{"compound": "Ni6Y5", "space_group": "No. 65", "method": "r²SCAN", "optical absorption per unit volume of a small spherical particle in water between 400 and 700 nm [μm²/μm³]": 16, "optical absorption per unit volume of a small spherical particle in water between 700 and 1350 nm [μm²/μm³]": 4.8}
{"compound": "Ag2Ba2S3", "space_group": "No. 12", "method": "r2SCAN+rVV10", "elastic stiffness constant C46 [GPa]": 2.4}
{"compound": "ordered Pt3In0.75Ga0.25", "space_group": "No. 123", "method": "r²SCAN", "optical absorption per unit volume of a small spherical particle in water between 400 and 700 nm [μm²/μm³]": 12, "optical absorption per unit volume of a small spherical particle in water between 700 and 1350 nm [μm²/μm³]": 3.9}
{"compound": "Ba2ZnReO6", "space_group": "Fm-3m", "experiment": "saturation moment per atom = 0.024 μB (powder, 2 K, SQUID magnetometry)", "method": "r2SCAN + spin-orbit coupling", "magnetocrystalline anisotropy constant [MJ/m³]": -14.3, "magnetocrystalline anisotropy energy [meV per magnetic atom]": -12, "μ₀M_spin [T]": 0.09}
{"compound": "NiHfY", "space_group": "No. 129", "method": "r²SCAN", "first-neighbor distance r(Hf–Ni) [Å]": 2.57, "first-neighbor distance r(Y–Ni) [Å]": 2.69}
{"compound": "NpO6S", "space_group": "No. 14", "method": "HSE06", "highest Np on-site moment magnitude within atom-centered spheres [μ_B]": 0.78}
{"compound": "ordered W0.75Mo0.25Cr", "space_group": "No. 123", "method": "r²SCAN", "5d orbital population per W atom (occupied states)": 4.9, "barycentre of the filled part of the W 5d band referenced to the Fermi energy [eV]": -3.11, "4d orbital population per Mo atom (occupied states)": 5.2, "barycentre of the filled part of the Mo 4d band referenced to the Fermi energy [eV]": -2.97, "3d orbital population per Cr atom (occupied states)": 5.2, "barycentre of the filled part of the Cr 3d band referenced to the Fermi energy [eV]": -2.31}
{"compound": "GaInAg2O4", "space_group": "No. 164", "method": "r²SCAN", "electric field gradient Vzz at Ga [×10²¹ V/m²]": 4.78, "electric field gradient asymmetry η at the gallium nucleus": 0.00, "modulus of the gallium nuclear quadrupole coupling e²Qq/h [MHz]": 19.8, "position of the highest-frequency peak in the gallium NQR spectrum [MHz]": 9.88}